DFT results

| crystal | space group | case | theory | mean atomic volume [Å³/atom] | lab value |
|---|---|---|---|---|---|
| TaZr2TiN4 | P4/mmm | - | PBEsol | 11 | - |
| Cd₂MgS₃ | I4̄m2 | - | PBEsol | 24 | - |
| antifluorite Rb₂O | - | - | PBE | 27 | volume = 25.52 Å³/atom (diffraction) |
| GaAs | - | (001) biaxial strain, ε = -3% | PBEsol | 22 | unstrained GaAs (F-43m): volume = 22.59 Å³/atom (diffraction) |